Q: What does MACE-MPA-0 (machine-learned potential) give for BaZn$_{2}$Ni in R$\bar{3}$m?
A: The lowest optical phonon frequency at Γ (imaginary shown as negative) is 44.52 1/cm.

Task: estimate the r²SCAN result for BaYSe2F in P4/mmm (-1% biaxial strain in the (001) plane).
Answer: mean atomic volume 26.7 Å³/atom

Task: estimate the r²SCAN result for PdAuCu in I4mm (on the lattice of PdAuAg).
Answer: average nearest-neighbor distance ⟨d$_{NN}$⟩ 2.757 Å and average Cu-site bond length (12 nearest neighbors) 2.803 Å

Task: estimate the HSE06 result for Ag$_{2}$GaAlSe$_{4}$ in I$\bar{4}$2m.
Answer: conduction-band effective mass 0.14 m_0

Task: estimate the HSE06 result for WRu in R3 (on the lattice of WMo).
Answer: DOS near E$_{F}$ (about ±0.2 eV) 0.631 states/eV per atom

Task: estimate the HSE06 result for TaAu in P4/nmm (+2.4% uniaxial strain along [100]).
Answer: mean atomic volume 17.6 Å³/atom

Task: estimate the r²SCAN result for CaWO$_{4}$ in I4$_{1}$/a.
Answer: total (electronic + ionic) dielectric constant 10.3
Measurements on CaWO4 (I41/a) find a static permittivity of 10 (ceramic, microwave frequency).

Q: What does MACE-MPA-0 (machine-learned potential) give for NaSnP in R3m?
A: The formation energy from the elements is -0.32 eV/atom.

Task: estimate the PET-OMat-S (machine-learned potential) result for Na$_{2}$LaBiS$_{4}$ in P2/m (+1.5% uniaxial strain along [100]).
Answer: mean atomic volume 25.3 Å³/atom

Task: estimate the r2SCAN+SOC result for LaSc$_{2}$Si$_{3}$ in P4/mmm (remark: doubtful: it includes the strain energy of another functional's geometry).
Answer: formation energy from the elements -0.54 eV/atom

Q: What does r²SCAN give for zincite (ZnO) (-1.5% biaxial strain in the (10-10) plane)?
A: The mean atomic volume is 11.7 Å³/atom.
Experiment gives unstrained ZnO (P63mc) a volume of 11.80 Å³/atom (diffraction).

Q: What does r2SCAN+SOC give for HfPdPtAu in F222 (remark: doubtful: it includes the strain energy of another functional's geometry)?
A: The formation energy referenced to the I4/mmm phases of HfPd$_{2}$Au and HfPt$_{2}$Au is -11.62 meV per atom.

Q: What does GAM give for Co$_{2}$Al$_{2}$PbSi in Imma (on the lattice of Co2Al2SiGe)?
A: The DOS near E$_{F}$ (about ±0.4 eV) is 0.468 states/eV per atom.

Task: estimate the HSE06 result for ordered Cd$_{0.8}$Mg$_{0.2}$Se in R$\bar{3}$m.
Answer: computed bandgap energy 0.68 eV

Task: estimate the r²SCAN result for SnHgS$_{2}$ in P3m1 (remark: doubtful: it relaxed to a cell whose proportions differ from the given one's by over 8%).
Answer: formation energy from the elements -0.35 eV/atom

Task: estimate the r2SCAN+rVV10 result for BaNbP2O8 in C2/m (+1.5% uniaxial strain along [100]) (remark: doubtful: a missing or small moment may come from starting with too little spin, or none).
Answer: DOS near E$_{F}$ (about ±0.4 eV) 0.441 states/eV per atom